DFT results

As measured, ScF3 (Pm-3m) has a refractive index of 1.401 (at 589 nm). When ScF3 (space group Pm-3m) (on the r2SCAN structure) is calculated with r2SCAN with independent particles and G0W0's gap, at long wavelengths, the refractive index is 1.36 and the birefringence is 0.000. Experimentally, CeCo3B2 (P6/mmm) has a Debye temperature of 278 K (calorimetric, specific heat). When CeCo3B2 (space group P6/mmm) is calculated with PBE+D3, the longitudinal speed of sound is 6.69 km/s, the transverse speed of sound is 3.76 km/s and the Debye temperature is 563 K. In the lab, CuInTe2 (I-42d) shows a Young's modulus of 64 GPa (chalcopyrite, ultrasound) and a Poisson's ratio of 0.313. When CuInTe2 (space group I-42d, #122) is calculated with HSEsol, the isotropic shear modulus is 22.8 GPa, the isotropic Young's modulus is 59.7 GPa, the isotropic Poisson's ratio is 0.310, the elastic constant C11 is 71.4 GPa, the elastic constant C12 is 43.0 GPa and the elastic constant C13 is 42.7 GPa. We ran PBEsol on KYbSiS4 (space group P21) and found that its magnetic moment is 0.13 μB per atom. Experiment gives AgI (P63mc) a band gap of 2.8 eV (wurtzite, 300 K). We ran B3LYP on iodargyrite (AgI) (geometry from r2SCAN plus rVV10 nonlocal correlation) and found that its theoretical band gap is 2.78 eV. Experiment gives Ge3N4 (P63/m) a = 8.038, c = 3.074 Å (powder). We ran r2SCAN-L on beta-Ge3N4 (space group P6_3/m, #176) and found that its lattice constant a is 8.067 Å and its lattice constant c is 3.090 Å. We ran BEEF-vdW on tetradymite-type Sb2Te2Se and found that its longitudinal speed of sound is 2.33 km/s, its transverse speed of sound is 1.44 km/s and its Debye temperature is 129 K. In the lab, ScPt (Pm-3m) shows a = 3.27 Å (diffraction). We ran r2SCAN+D4 on B2 ScPt and found that its lattice constant a is 3.275 Å. When ZrIrSn (P-62c) is measured, a = 7.321, c = 7.322 Å (single crystal, single-crystal X-ray diffraction). When ZrIrSn (space group P-62c, #190) is calculated with LDA, the lattice constant a is 7.266 Å and the lattice constant c is 7.247 Å. In the lab, Pb3Bi2S6 (Cmcm) shows a = 4.09, b = 13.58, c = 20.51 Å (diffraction, on the paper's own axes). We ran HSE06 on Pb3Bi2S6 (space group Cmcm, #63) (remark: it relaxed far from the starting structure) and found that its lattice constant a is 4.103 Å, its lattice constant b is 13.523 Å and its lattice constant c is 20.768 Å. In experiments on Y5Pb3 (P63/mcm), the formation enthalpy is -518.4 kJ/mol (high-temperature direct synthesis calorimetry). When Y5Pb3 (space group P6_3/mcm, #193) is calculated with MS2, the formation energy is -0.69 eV per atom. Measurements on CsYHgSe3 (Cmcm) find a volume of 30.65 Å³/atom (153 K, diffraction). We ran r2SCAN on CsYHgSe3 (space group Cmcm, #63) and found that its volume is 31.9 Å³ per atom. As measured, RuSe2 (Pa-3) has a volume of 17.41 Å³/atom (diffraction). When pyrite-type RuSe2 is calculated with rev-vdW-DF2, the volume is 17.8 Å³ per atom. When LaAg (Pm-3m) is measured, a = 3.79 Å (CsCl type). When CsCl-type LaAg (space group Pm-3m, #221) is calculated with r2SCAN+rVV10, the lattice constant a is 3.791 Å. We ran r2SCAN-L on Tl3VS4 (space group I-43m) and found that its formation energy is -0.76 eV per atom. We ran HSE06, corrected for spin-orbit coupling on Mn3Ta2O8 (space group I4_1/a, #88) and found that its formation energy is -2.51 eV per atom. Experimentally, YAu2 (I4/mmm) has a = 3.691, c = 8.959 Å (MoSi2 type). We ran PBE0 on YAu2 (space group I4/mmm, #139) and found that its lattice constant a is 3.722 Å and its lattice constant c is 9.036 Å. We ran PBE0, Reuss's bound, as under hydrostatic pressure on trippkeite CuAs2O4 and found that its bulk modulus is 17 GPa. When RbOs2O6 (space group Fd-3m, #227) is calculated with vdW-DF-cx, the formation energy is -1.29 eV per atom. Experimentally, Ti2Ga (P63/mmc) has a formation enthalpy of -117 kJ/mol (powder, 298 K, direct synthesis calorimetry). When Ti2Ga (space group P63/mmc) is calculated with revTPSS, the formation energy is -0.47 eV per atom. When ZrSi2 (space group Cmcm) is calculated with RPBE, the elastic constant C33 is 266 GPa, the elastic constant C44 is 100 GPa and the elastic constant C66 is 103 GPa. When scheelite-type BaMoO4 is calculated with PBE+U, the isotropic shear modulus is 23.2 GPa, the isotropic Young's modulus is 61.0 GPa, the isotropic Poisson's ratio is 0.316, the elastic constant C11 is 87.2 GPa, the elastic constant C12 is 46.4 GPa and the elastic constant C13 is 38.9 GPa. Experiment gives MoSe2 (P63/mmc) a static permittivity of 17.8 (2H, in the basal plane, infrared reflectivity). We ran PBE on 2H-MoSe2 and found that its static dielectric constant is 11.3. As measured, GaN (P63mc) has a band gap of 3.4 eV (bulk). When alpha-GaN (r2SCAN-optimized structure) is calculated with r2SCANh, the theoretical band gap is 3.07 eV.